Simulation summary

Compound & Space group & System & Method & Remark & Result & observed \\
\hline
hexagonal VSe & P6$_{3}$/mmc & - & DFT (PBEsol) & not the ground state & volume 16.6 Å³/atom & volume 16.59 Å³/atom (diffraction) \\
tetragonal Cs$_{2}$AgBr$_{7}$ & I4/mmm & same cell size and shape as Rb$_{2}$AgBr$_{7}$ & MS1 & doubtful & hole effective mass (harmonic mean over directions) 0.661 mₑ & - \\